First-principles data

When WO2 (P21/c) is measured, the volume is 11.09 Å³/atom (diffraction). When WO2 (R3m) is calculated with PBE, the volume is 13.9 Å3/atom.

We ran HSE06 on Li2BeH(NH2)3 (P1) and found that its volume is 8.1 Å3/atom.

We ran r2SCAN on MgTi2V2N5 (Pm) and found that its volume is 9.1 Å3/atom.

Experiment gives TaB (Cmcm) a volume of 11.21 Å³/atom (diffraction). When TaB (tantalum monoboride) (Fm-3m) is calculated with r²SCAN+rVV10, the volume is 12.0 Å3/atom.

When Ni2BeGe2 (Pnma) is calculated with r2SCAN, the volume is 12.0 Å3/atom.

We ran r²SCAN+rVV10 on CsLa2I5 (P4/mbm) and found that its volume is 41.3 Å3/atom.

We ran r²SCAN+U on BaCoTeO6 (P312) and found that its volume is 14.4 Å3/atom.

When BiFe3O3(TeO3)3 (R3c) is calculated with r²SCAN+U, the volume is 16.2 Å3/atom.

When Ba2(CN2)Cl2 (Cmce) is calculated with PBE, the volume is 21.4 Å3/atom.

Experimentally, TiFeSi (Ima2) has a volume of 13.23 Å³/atom (diffraction). When TiFeSi (Ima2) (nonmagnetic calculation) is calculated with r2SCAN, the volume is 12.7 Å3/atom.

We ran PBE on LiMgPdSn-type TiFeCoAl and found that its volume is 12.2 Å3/atom.

When Fe3GaN (R-3m) is calculated with r2SCAN, the volume is 11.1 Å3/atom.

We ran r²SCAN+U+rVV10 on AgCoBr3 (R3c) and found that its volume is 24.0 Å3/atom.

In the lab, Sr3Fe2O5Br2 (I4/mmm) shows a volume of 16.56 Å³/atom (diffraction). When Sr3Fe2O5Br2 (I4/mmm) is calculated with r²SCAN+U+rVV10, the volume is 16.5 Å3/atom.

As measured, TlS (I4/mcm) has a volume of 25.76 Å³/atom (diffraction). We ran r2SCAN on tetragonal thallium monosulfide (I4/mcm) and found that its volume is 26.8 Å3/atom.

Measurements on TaIr (Pmma) find a volume of 15.47 Å³/atom (diffraction). When TaIr (Pm-3m) is calculated with PBE, the volume is 16.6 Å3/atom.